Computed values

| crystal | space group | case | theory | remark | mean atomic volume [Å³/atom] | observed |
|---|---|---|---|---|---|---|
| Sn$_{2}$BeMgP$_{2}$As$_{2}$ | P1, #1 | biaxially strained by +1% in the (001) plane | DFT (PBEsol) | - | 23 | - |
| GaP | P42/mnm | - | DFT (PBEsol) | - | 21 | GaP (F-43m): volume = 20.24 Å³/atom (diffraction) |
| Sn$_{2}$Ni | Pnnm, #58 | - | AM05 | - | 20 | - |
| CsGaBr3 | C2/m | - | PET-OMat-S (machine-learned potential) | - | 43 | - |
| LuLiS$_{2}$ | R$\bar{3}$m, #166 | - | vdW-DF2 | - | 21 | - |
| KCoO2 | P4/nmm | -2% biaxial strain in the (001) plane | hybrid DFT (HSE06) | not the ground state | 14 | unstrained KCoO2 (P4/nmm): volume = 14.36 Å³/atom (diffraction) |
| HgGa4P4Te | R3m | - | OFR2 | - | 22 | - |
| CsK4CuO2Se | P4/mmm | -0.75% uniaxial strain along [001] | mBEEF | - | 30 | - |
| LiNbO3-type zinc metatitanate | - | - | r2SCANh | - | 10 | - |
| Ag2In2SeS3 | C2 | +0.5% biaxial strain in the (001) plane | DFT (LDA) | - | 24 | - |
| rock-salt barium oxide | - | - | PET-OMat-S (machine-learned potential) | - | 22 | - |
| Sb$_{4}$O$_{4}$TeS | Cmmm, #65 | - | DFT (PBEsol) | - | 17 | - |
| Hg$_{3}$Se$_{2}$Te | Cm, #8 | - | hybrid DFT (HSE06) | - | 31 | - |
| rock-salt HfC | Fm-3m | +2% biaxial strain in the (111) plane | DFT (r2SCAN) | - | 13 | - |
| CdCuAgGeSe$_{4}$ | I$\bar{4}$, #82 | - | PET-OMAD-S+D3(BJ) (machine-learned potential) | - | 23 | - |
| AlNbO$_{4}$ (aluminum niobate) | Cmmm, #65 | biaxially strained by -1% in the (100) plane | MACE-MPA-0+D3(BJ) (machine-learned potential) | - | 10 | - |
| rhombohedral aluminum carbide | - | biaxially strained by -0.75% in the (11$\bar{2}$0) plane | SCAN+rVV10 | - | 11 | unstrained Al4C3 (R-3m): volume = 11.42 Å³/atom (diffraction) |
| CsCl-type InRh | Pm$\bar{3}$m, #221 | biaxially strained by -3% in the (001) plane | hybrid DFT (HSE06) | - | 16 | unstrained InRh (Pm-3m): volume = 16.32 Å³/atom (diffraction) |
| Al$_{3}$CuLa$_{2}$ | Cm, #8 | - | HSE12s | - | 23 | - |
| Al$_{2}$MgSe$_{4}$ | I$\bar{4}$2m, #121 | - | PET-MAD-S 1.6 (machine-learned potential) | - | 25 | - |
| AgAuBr2Cl2 | P-1 | -3% biaxial strain in the (001) plane | rVV10 | - | 26 | - |
| AgAuSc | I4mm, #107 | - | DFT (r2SCAN) | - | 18 | - |
| ordered SnS$_{1.75}$Te$_{0.25}$ | Pm, #6 | - | r2SCAN+D3(BJ) | - | 24 | - |
| Fe$_{3}$Se | Cmcm, #63 | - | DFT (r2SCAN) | - | 14 | - |